Computed values

As measured, Cu3PS4 (Pmn21) has a volume of 17.52 Å³/atom (diffraction). Cu3PS4 [I-42m] was studied in HSEsol, where its volume equals 16.9 Å³ per atom.
Th2N2S [P-3m1] was studied in DFT-r2SCAN, where its volume equals 19.4 Å³ per atom.
In the lab, CuNdS2 (P21/c) shows a volume of 19.83 Å³/atom (diffraction). Within DFT-r2SCAN, CuNdS2 [P21/c] is found to have a volume of 19.9 Å³ per atom.
Within DFT-r2SCAN, KCuF4 [Immm] is found to have a volume of 15.5 Å³ per atom.
Measurements on BiKP2S6 (P21) find a volume of 24.25 Å³/atom (293 K, diffraction). BiKP2S6 [P21] was studied in r²SCAN+rVV10, where its volume equals 23.9 Å³ per atom.
In experiments on VN (Fm-3m), the volume is 8.77 Å³/atom (diffraction). VN [P63/mmc] was studied in DFT-r2SCAN, where its volume equals 8.5 Å³ per atom.
Within r²SCAN+rVV10, As2SeS2 [Pmn21] is found to have a volume of 26.1 Å³ per atom.
Ti3O4 [I-43d] was studied in DFT-PBE, where its volume equals 9.2 Å³ per atom.
Within DFT-r2SCAN, Er5C2N2 [R-3m] is found to have a volume of 17.2 Å³ per atom.
In experiments on LiGe (I41/a), the volume is 17.23 Å³/atom (293 K, diffraction). LiGe [P42/mmc] was studied in DFT-r2SCAN, where its volume equals 15.7 Å³ per atom.
Within DFT-PBE, AlZn2Li5 [R-3m] is found to have a volume of 15.7 Å³ per atom.
UCrO6 [C2/c] was studied in r²SCAN+U, where its volume equals 17.6 Å³ per atom.
NiBa3O5 [I4/mcm] was studied in r²SCAN+rVV10, where its volume equals 16.7 Å³ per atom.
Within r²SCAN0, Li2SiF6 [P-31m] is found to have a volume of 8.8 Å³ per atom.
Within DFT-r2SCAN, IrMn3H [P-4m2] is found to have a volume of 11.5 Å³ per atom.
ZrFeH6 [F-43m] was studied in DFT-r2SCAN, where its volume equals 7.5 Å³ per atom.